r²SCAN run on Ba2SeO5 in Pnma finished: D_calc = 5.76 g cm⁻³, energy relative to competing phases = 36 meV per atom, energy of cohesion = 4.66 eV atom⁻¹
r²SCAN run on trigonal BaMg2P2 (barium magnesium phosphide) in P-3m1 finished: G-modulus = 41 GPa, tensile modulus = 98 GPa
HSE06 run on wurtzite InAs in P63mc finished: calculated energy gap = 0.47 eV; vs expt.: InAs (wurtzite, P63mc): band gap = 0.44 eV (nanostructure, 300 K, polarized photocurrent spectroscopy)
r2SCAN+rVV10 run on orthorhombic Mg5Se4S (105) surface in Immm finished: ionization potential (IP) = 5.65 eV